Simulation summary

LiSn$_2$As$_2$ (R$\bar{3}$m, #166) was studied in revPBE, where its volume equals 25 Å³/atom.
Measurements on InTaO4 (P2/c) find a = 4.826, b = 5.775, c = 5.155 Å (wolframite, powder XRD, on the paper's own axes). wolframite-type InTaO$_4$ was studied in revPBE+D3, where its lattice constant a equals 4.859 Å, its lattice constant b equals 5.843 Å, its lattice constant c equals 5.195 Å and its cell angle β equals 91.33 degrees.
Experiment gives ZrCr2 (Fd-3m) a = 7.204 Å (C15). Within vdW-DF2, C15 ZrCr2 (Fd-3m) is found to have a lattice constant a of 7.254 Å.
In experiments on SbI3 (R-3), the band gap is 2.3 eV. Within G0W0 from r2SCAN, plus r2SCAN's shift by spin-orbit coupling, trigonal SbI$_3$ (on the r2SCAN+rVV10 structure) is found to have a calculated least direct gap of 2.68 eV.
Within CAM-B3LYP, pyrophanite (MnTiO3) (R-3) (on the r2SCAN+U structure) is found to have a calculated band gap of 6.7 eV.
In experiments on SrC2 (I4/mmm), the formation enthalpy is -18 kcal/mol (298 K). Within r2SCAN+D3, tetragonal SrC$_2$ (I4/mmm, #139) is found to have a formation energy of -0.1 eV/atom.
In the lab, FeSb2S4 (Pnma) shows a formation enthalpy of -256.2 kJ/mol (298.15 K, critical compilation of equilibrium and calorimetric data). berthierite (FeSb$_2$S$_4$) was studied in rVV10, where its formation energy equals -0.3 eV/atom.
Within HSE06+D3, cubic GaMo$_4$S$_8$ is found to have a formation energy of -0.9 eV/atom.
In experiments on CuI (F-43m), the highest zone-centre phonon is 126 cm⁻¹ (300 K, inelastic neutron scattering). gamma-CuI (F-43m) was studied in revTPSS (remark: without LO-TO splitting), where its highest zone-center phonon frequency equals 130 cm-1.
As measured, ZrTe3O8 (Ia-3) has a volume of 15.06 Å³/atom (293 K, diffraction). Within DFT-PBE, ZrTe$_3$O$_8$ (Ia$\bar{3}$, #206) is found to have a volume of 16 Å³/atom.
In the lab, As (R-3m) shows a cohesive energy of 302.5 kJ/mol. gray As (R$\bar{3}$m, #166) was studied in DFT-r2SCAN (remark: it relaxed far from the starting structure), where its cohesive energy equals 2.86 eV per atom.
As measured, CrF2 (P21/c) has a formation enthalpy of -757 kJ/mol (298 K). Within RPBE, CrF2 (P21/c) is found to have a formation energy of -2.2 eV/atom.
Ba2CuTeO6 (C2/m) was studied in DFT-PBEsol, where its formation energy equals -1.9 eV/atom.
Within DFT-r2SCAN, CuSe$_3$Br (Pmna, #53) is found to have a formation energy of -0.2 eV/atom.
Experimentally, GdB6 (Pm-3m) has a bulk modulus of 190 GPa (single crystal, 298 K, X-ray compression). Within r2SCAN, Reuss's bound at 300 K, GdB$_6$ (Pm$\bar{3}$m, #221) is found to have a bulk modulus of 170 GPa.
When As4S3 (Pnma) is measured, a = 9.12, b = 7.99, c = 10.1 Å (diffraction, on the paper's own axes). Within DFT-PBE, dimorphite (As$_4$S$_3$) is found to have a lattice constant a of 9.639 Å, a lattice constant b of 8.900 Å and a lattice constant c of 11.274 Å.
As measured, PdSe2 (Pbca) has a band gap of 0.5 eV (layered pentagonal, optical transmission and reflection). orthorhombic PdSe$_2$ (Pbca, #61) (on the r2SCAN structure) was studied in an optimally tuned hybrid with spin-orbit coupling, where its calculated band gap equals 0.9 eV.
BiCu$_3$S$_3$ (P2$_1$2$_1$2$_1$, #19) was studied in DFT (LDA) (remark: it relaxed far from the starting structure), where its highest phonon at Γ with LO-TO splitting equals 372 cm⁻¹.
In experiments on CuGaS2 (I-42d), the volume is 18.72 Å³/atom (diffraction). Within PBE0, chalcopyrite CuGaS$_2$ is found to have a volume of 19 Å³/atom.
In the lab, VB2 (P6/mmm) shows a bulk modulus of 322 GPa. hexagonal VB$_2$ was studied in r2SCAN0, where its bulk modulus equals 325 GPa.
Within revPBE+D3, Ca$_3$Cr$_2$Si$_3$O$_{12}$ garnet is found to have a spin moment of Cr of 2.40 μB.
Experimentally, VN (Fm-3m) has a formation enthalpy of -217.3 kJ/mol, or -1.126 eV/atom (B1). rock-salt VN was studied in revPBE, where its formation energy equals -0.8 eV/atom.
As measured, BAs (F-43m) has a C44 of 149 GPa (cubic, single crystal, 298 K). Within revPBE, c-BAs is found to have an elastic constant C33 of 260 GPa, an elastic constant C44 of 142 GPa and an elastic constant C66 of 142 GPa.
Experimentally, SrGe2 (P-3m1) has a volume of 25.11 Å³/atom (diffraction). SrGe$_2$ (P$\bar{3}$m1, #164) was studied in LAK, where its volume equals 26 Å³/atom.
Experimentally, UAl3 (Pm-3m) has a volume of 19.23 Å³/atom (diffraction). Within vdW-DF3-opt2, AuCu3-type UAl$_3$ is found to have a volume of 19 Å³/atom.
Experiment gives Ag3VO4 (C2/c) a volume of 14.58 Å³/atom (100 K, diffraction). Ag$_3$VO$_4$ (C2/c, #15) was studied in MS2, where its volume equals 14 Å³/atom.
Measurements on Tb3Fe5O12 (Ia-3d) find a volume of 12.02 Å³/atom (diffraction). Within r2SCAN+U, at 300 K with vibrations, Tb$_3$Fe$_5$O$_{12}$ (Ia$\bar{3}$d, #230) is found to have a volume of 12 Å³/atom.
As measured, BaTe (Fm-3m) has a volume of 42.62 Å³/atom (diffraction). rock-salt BaTe (Fm$\bar{3}$m, #225) was studied in revPBE+D3, where its volume equals 42 Å³/atom.
Experimentally, Bi2S3 (Pnma) has a Young's modulus of 41.5 GPa. Within r2SCAN+D3, orthorhombic Bi$_2$S$_3$ is found to have an isotropic shear modulus of 18.8 GPa, an isotropic Young's modulus of 47.8 GPa, an isotropic Poisson's ratio of 0.275, an elastic constant C11 of 42.3 GPa, an elastic constant C12 of 21.7 GPa and an elastic constant C13 of 18.1 GPa.
Ba$_2$BiInS$_5$ (Cmc2$_1$, #36) was studied in revTPSS, where its formation energy equals -1.4 eV/atom.
As measured, NaBrO3 (P213) has a volume of 15.09 Å³/atom (diffraction). Within r2SCANh, NaBrO₃ (P2₁3) is found to have a volume of 15 Å³/atom.
As measured, CaTiSiO5 (C2/c) has a bulk modulus of 131.4 GPa (titanite A2/a, isothermal, high-pressure A2/a phase, fit to data above 3.6 GPa, K' fixed at 4, high-pressure X-ray diffraction). CaTiSiO$_5$ (C2/c, #15) was studied in SCAN, Reuss's bound, as under hydrostatic pressure, where its bulk modulus equals 129 GPa.